Simulation summary

intermetallic Pt7Ni2 in No. 162, at 7.5 gigapascals by DFT-LDA => calculated band gap 0.00 eV
BeCdSi2As4 in I-4, -1.5% uniaxial strain along [001] by HSE => calculated band gap 1.80 eV
LiNbO3-type MgTiO3 in R3c by HSE => calculated band gap 5.04 eV [expt.: MgTiO3 (R-3): band gap 3.7 eV (298 K)]
MgZn2O3 in I-4m2, at 5 GPa by GGA-PBEsol (remark: without LO-TO splitting) => top optical phonon 602 cm⁻¹
Cs2Cd2SSe2 in No. 12, (100) biaxial strain, ε = -2% by GGA-PBEsol (remark: without LO-TO splitting) => top optical phonon 336 cm⁻¹
CsKH2I4 in I422, at 1 GPa by HSE06+BSE => binding energy of the lowest direct exciton 0.685 eV, energy of the lowest bright exciton 4.029 eV, refractive index at 589 nm with excitons 2.168
intermetallic Ru2Cu in No. 139 by WC => calculated band gap 0.00 eV
ScAlN2 in P3m1, +2% biaxial strain in the (11-20) plane by r²SCAN => strain normal to the (11-20) plane -1.610 %
PdNiGe (palladium nickel germanide) in No. 129, +1.5% uniaxial strain parallel to [110] by HSE => calculated band gap 0.00 eV
intermetallic Ru4NiPdAl4 in No. 38, -0.5% uniaxial strain parallel to [001] by GGA-PBEsol => lattice constant a 4.173 Å, lattice constant b 4.174 Å, lattice constant c 15.09 Å, density 8.558 g/cm³, mean distance to the nearest neighbour 2.542 Å, shortest distance from Al to its first shell of neighbours 2.519 Å
L12 AuAg3 in Pm-3m by PET-MAD-S 1.6 (machine-learned potential) => energy of formation -0.05 eV per atom
Ta2TiC3 in P4/nmm by r²SCAN+SOC => calculated band gap 0.00 eV
O1-nickel dioxide, -1.6% uniaxial strain parallel to [1-100] by r²SCAN+D3(BJ) => lowest optical phonon at the zone centre (negative if imaginary) 531.2 cm⁻¹
intermetallic Ni2AuAg in No. 225, in the Ni2AuSn lattice by LAK => density of states within about 0.2 eV of the Fermi level 1.237 states/eV per atom, mean Fermi velocity 2.465 10⁵ m/s, spin polarisation near the Fermi level -75.43 %, largest spin moment on one atom 0.680 μB
ordered Hf0.5Zr0.5O2 in No. 65 by PET-OMAD-S (machine-learned potential) => lowest optical phonon at the zone centre (negative if imaginary) 28.39 cm⁻¹
vanadium diselenide in No. 166 by r²SCAN+D3(BJ) => density of states within about 0.2 eV of the Fermi level 0.540 states/eV per atom, mean Fermi velocity 1.557 10⁵ m/s, spin polarisation near the Fermi level 83.80 %, largest spin moment on one atom 1.316 μB
Cu3VSe3Te in No. 160 by GGA-PBEsol => hole mass (harmonic mean over directions) 0.471 m_e, shear modulus (Hill average) 23.41 GPa, Young's modulus (Hill average) 58.90 GPa, elastic constant C11 68.21 GPa, elastic constant C12 23.24 GPa
Ga2AsSb in I-42d by r²SCAN => highest zone-centre vibration of the computed cell 253.7 cm⁻¹
ZrWS2Te2 in No. 156, in the TiWS2Te2 lattice by r²SCAN+rVV10 => mean distance to the nearest neighbour 2.584 Å, mean distance from the Zr site to its 3 nearest neighbours 2.491 Å
NbIr in P2/m by PET-OMat-S (machine-learned potential) => lowest optical phonon at the zone centre (negative if imaginary) 77.59 cm⁻¹
intermetallic HfTiZrPd in No. 99 by HSE => density of states within about 0.2 eV of the Fermi level 0.692 states/eV per atom, mean Fermi velocity 3.526 10⁵ m/s
CaCo2Si2 (calcium cobalt silicide) in No. 139, +1% uniaxial strain parallel to [110] by GGA-PBEsol => lowest optical phonon at the zone centre (negative if imaginary) 211.1 cm⁻¹
tantalum nitride in No. 63 by HSE12 => volume 10.6 Å³ per atom [expt.: TaN (P6/mmm): volume 11.31 Å³/atom (diffraction)]
Mg2TiSnO6 (magnesium titanium tin oxide) in No. 146 by r²SCAN+D3(BJ) (remark: doubtful) => mean electron mass 1.22 electron masses
intermetallic BaAuInGa2 in No. 44, in the BaZnInGa2 lattice by LAK => calculated band gap 0.00 eV
indium phosphide in No. 136 by r²SCAN => volume 27.1 Å³ per atom [expt.: InP (F-43m): volume 25.27 Å³/atom (diffraction)]
hafnium oxide in No. 29, at 10 gigapascals by DSH => calculated band gap 7.06 eV [expt.: HfO2 (phase not stated) at ambient pressure: band gap 5.68 eV]
PtAg3 in Pm-3m, +1% uniaxial strain along [001] by WC => volume 16.4 Å³ per atom
NaIn3P2Te2 in No. 115 by HISS => calculated smallest direct gap 1.628 eV
GaGeO3 in No. 162 by DFT-LDA => elastic constant C13 73.01 GPa, elastic constant C33 188.9 GPa, elastic constant C44 41.00 GPa, Poisson's ratio (Hill average) 0.299, longitudinal speed of sound in a polycrystal 6.476 km/s, transverse speed of sound in a polycrystal 3.466 km/s
TaNbCo6 in Fm-3m by vdW-DF-cx => density of states within about 0.2 eV of the Fermi level 0.970 states/eV per atom, shear modulus (Hill average) 149.8 GPa, Young's modulus (Hill average) 378.1 GPa, elastic constant C11 410.8 GPa, elastic constant C12 192.1 GPa, elastic constant C44 184.9 GPa
Mg2Au2Ga in C2/m by r²SCAN => lattice constant a 8.980 Å, lattice constant b 5.608 Å, lattice constant c 4.261 Å, density 9.054 g/cm³, mean distance to the nearest neighbour 2.683 Å, mean distance from Au to its 10 nearest neighbours 2.817 Å